Calculated properties

[MACE-MPA-0 (machine-learned potential)] CuAl2 (I4/mmm): heat of formation = -0.09 eV/atom [observed: CuAl2 (θ, I4/mcm): formation enthalpy = -40.2 kJ/mol]
[r2SCAN meta-GGA] Ag2NiSn (Fm-3m) (remark: doubtful: it includes the strain energy of another functional's geometry): heat of formation = 0.24 eV/atom
[PET-OMat-S (machine-learned potential)] TiY2Ge2 (P4/mbm): heat of formation = -0.73 eV/atom
[r2SCAN meta-GGA] Co6PtNi (P-6m2) (remark: doubtful: it includes the strain energy of another functional's geometry): heat of formation = -0.06 eV/atom
[r2SCAN meta-GGA] Bi4O4TeSe (Cmmm): heat of formation = -1.02 eV/atom
[MACE-MPA-0 (machine-learned potential)] NbPtSe4 (P2/m) (remark: doubtful: it includes the strain energy of another functional's geometry): heat of formation = -0.49 eV/atom
[GGA-PBE] GeBi2Te4 (R-3m): heat of formation = -0.01 eV/atom [observed: formation enthalpy = -149.8 kJ/mol (powder, 298 K, EMF of concentration cells)]
[MACE-MPA-0 (machine-learned potential)] GeTe (Ibam) (remark: doubtful: it includes the strain energy of another functional's geometry): heat of formation = 0.01 eV/atom [observed: GeTe (R3m): formation enthalpy = -33.5 kJ/mol]
[SevenNet-l3i5 (machine-learned potential)] GaBNP (P3m1) (remark: doubtful: it includes the strain energy of another functional's geometry): heat of formation = 0.22 eV/atom
[GGA-PBEsol] SnSiO4 (I-4m2): heat of formation = -2.08 eV/atom
[GGA-PBEsol] LaRhSn3 (I4mm): heat of formation = -0.70 eV/atom
[GGA-PBEsol] Al3PAs2 (P3m1): heat of formation = -0.47 eV/atom
[revTPSS] Sr3Co2Se5Cl2 (I4/mmm) (remark: doubtful: it includes the strain energy of another functional's geometry): heat of formation = -1.24 eV/atom
[RPBE] W4Se5Te3 (P3m1) (remark: doubtful: it includes the strain energy of another functional's geometry): heat of formation = -0.22 eV/atom
[MACE-MPA-0 (machine-learned potential)] Ba2PbP2 (P-4m2): heat of formation = -0.60 eV/atom
[GGA-PBEsol] Li2NbPO6 (R3): heat of formation = -2.38 eV/atom
[GGA-PBEsol] HfV3O8 (P-4m2) (remark: doubtful: it includes the strain energy of another functional's geometry): heat of formation = -2.45 eV/atom
[optB88-vdW] Cd3HgZn2Te6 (P3m1): heat of formation = -0.32 eV/atom
[GGA-PBEsol] Eu3Sb5O12 (I-43m): heat of formation = -2.03 eV/atom
[DFT-LDA] GaAlAsBi (I212121): heat of formation = -0.17 eV/atom
[revTPSS] Li2Pb2Mg2O5 (P-3m1) (remark: doubtful: it includes the strain energy of another functional's geometry): heat of formation = -1.76 eV/atom
[PET-OMat-S (machine-learned potential)] SbVTe4 (P-6m2) (remark: doubtful: it includes the strain energy of another functional's geometry): heat of formation = -0.04 eV/atom
[PBE+D3(BJ)] MgZnO2 (Cm), Cm order with 56% unlike pairs (remark: doubtful: it includes the strain energy of another functional's geometry): heat of formation = -2.07 eV/atom
[DFT-LDA] MnP-type PdSi (Pnma): heat of formation = -0.62 eV/atom [observed: formation enthalpy = -57.7 kJ/mol (298 K)]
[PBEsol+D3] Al3P2As (P3m1): heat of formation = -0.52 eV/atom
[GGA-PBE] Tl2ZnSnS4 (C2/m): heat of formation = -0.42 eV/atom
[WC] LiPSe2 (P4/mmm): heat of formation = -0.44 eV/atom
[GGA-PBEsol] HfTi3Si4 (Pm) (remark: doubtful: it includes the strain energy of another functional's geometry): heat of formation = -0.84 eV/atom
[GGA-PBEsol] double perovskite Cs2AgSbCl6 (Fm-3m) (remark: doubtful: it includes the strain energy of another functional's geometry): heat of formation = -1.33 eV/atom
[GGA-PBEsol] GaSc3O6 (Cm) (remark: doubtful: it includes the strain energy of another functional's geometry): heat of formation = -3.11 eV/atom
[MACE-MPA-0 (machine-learned potential)] HfO2 (P42/nmc): heat of formation = -3.69 eV/atom [observed: HfO2 (monoclinic, P21/c): formation enthalpy = -1144.7 kJ/mol (298 K)]
[PET-OMat-S (machine-learned potential)] Fe3CoNi2 (P3m1): heat of formation = 0.04 eV/atom